{"formula": "MnCu2SiS4", "sg": "Pmn21", "xc": "hybrid DFT (HSE06)", "maximum atom-resolved spin moment [μ_B]": 4.469, "expt.": "ordered moment = 4.1 μB (for Mn, give or take 0.1, at 2 K, by neutron diffraction, on a powder)"}
{"formula": "monoclinic Ge2I6Mn", "sg": "No. 12", "xc": "HISS", "maximum atom-resolved spin moment [μ_B]": 4.734}
{"formula": "tetragonal Ag3UO4 (silver uranium oxide)", "sg": "No. 139", "xc": "DFT (r2SCAN)", "maximum atom-resolved spin moment [μ_B]": 0.840}
{"formula": "rhombohedral F3Ni", "sg": "No. 167", "xc": "DFT (r2SCAN)", "maximum atom-resolved spin moment [μ_B]": 0.960}
{"formula": "CaFeOS", "sg": "Cmc21", "xc": "r2SCAN+rVV10", "maximum atom-resolved spin moment [μ_B]": 3.080}
{"formula": "hexagonal CeAgGe (cerium silver germanide)", "sg": "No. 186", "xc": "DFT (PBEsol)", "maximum atom-resolved spin moment [μ_B]": 0.803, "expt.": "ordered moment = 1.6 μB (for Ce, neutron powder diffraction)"}
{"formula": "KCe2FeO6", "sg": "R-3", "xc": "DFT (PBEsol)", "remark": "doubtful", "maximum atom-resolved spin moment [μ_B]": 3.628}
{"formula": "GdGaO3", "sg": "R-3c", "xc": "DFT (r2SCAN)", "maximum atom-resolved spin moment [μ_B]": 6.923}
{"formula": "Na2LiFe3O6", "sg": "C2/m", "xc": "LDA+U", "maximum atom-resolved spin moment [μ_B]": 4.165}
{"formula": "trigonal EuMn2Sb2 (europium manganese antimonide)", "sg": "No. 164", "xc": "HSE12s", "remark": "not the ground state", "maximum atom-resolved spin moment [μ_B]": 7.068}
{"formula": "orthorhombic CuO2SSi", "sg": "No. 26", "case": "1 GPa", "xc": "rVV10", "remark": "doubtful: the k-mesh, or the interpolation on it, may be too coarse", "maximum atom-resolved spin moment [μ_B]": 0.233}
{"formula": "orthorhombic Ca2VO3 (calcium vanadium oxide)", "sg": "No. 71", "xc": "hybrid DFT (HSE06)", "maximum atom-resolved spin moment [μ_B]": 2.409}